DFT results

Formula; Space group; Case; Theory; Remark; Result; experimental value
Ti2SnC MAX phase; P63/mmc; -; revPBE; -; "elastic modulus C33 245 GPa; elastic modulus C44 88.7 GPa; elastic modulus C66 86.3 GPa"; -
SnZnCu2Se4; I-42m; -; DFT (PBE); -; "a 5.761 Å; c-axis length 11.532 Å"; a = 5.681, c = 11.34 Å (stannite, 300 K)
B1 KBr; -; -; DFT (PBE); -; "longitudinal elastic wave velocity 3.00 km s⁻¹; transverse sound velocity 1.69 km s⁻¹; θ_D 164 K"; longitudinal speed of sound 3.032 km/s (NaCl structure, polycrystal, derived from elastic constants and density, VRH average), transverse speed of sound 1.685 km/s (NaCl structure, polycrystal, derived from elastic constants and density, VRH average), Debye temperature 177 K (representative value)
BGO (Bi4Ge3O12); -; -; r2SCAN meta-GGA; -; formation energy -1.60 eV atom⁻¹; -
CoP3; Im-3; -; r2SCAN0; -; "isotropic shear modulus 143 GPa; aggregate Young's modulus 330 GPa; polycrystalline Poisson's ratio ν 0.156; elastic modulus C11 363 GPa; elastic modulus C12 58.3 GPa; elastic modulus C13 58.3 GPa"; -
pyrochlore Zr2La2O7; -; -; DFT (PBEsol); -; average volume per atom 14.1 Å^3/atom; volume 14.35 Å³/atom (diffraction)
CaMg2Bi2; P-3m1; -; HSE06, corrected for spin-orbit coupling; -; formation energy -0.65 eV atom⁻¹; -
SeCl4; C2/c; -; PBE0; it relaxed far from the starting structure; average volume per atom 36.1 Å^3/atom; volume 27.18 Å³/atom (diffraction)
chalcopyrite CuAlSe2; I-42d; on the r2SCAN structure; HSE06 with spin-orbit coupling; -; computed energy gap 2.24 eV; band gap 2.6 eV
Pt2Ce; Fd-3m; -; PET-OMat (a learned potential that was trained on PBE), at its own relaxed structure and not DFT's; -; average volume per atom 19.5 Å^3/atom; -
rock-salt CaSe; Fm-3m; -; OFR2; without LO-TO splitting; highest optical phonon frequency at Γ 186 cm^-1; highest zone-centre phonon 168 cm⁻¹ (single crystal, infrared reflection)
B20 MnSi; P213; -; BLYP; -; formation energy -0.17 eV atom⁻¹; formation enthalpy -14.48 kcal/mol, or -0.314 eV/atom (298 K)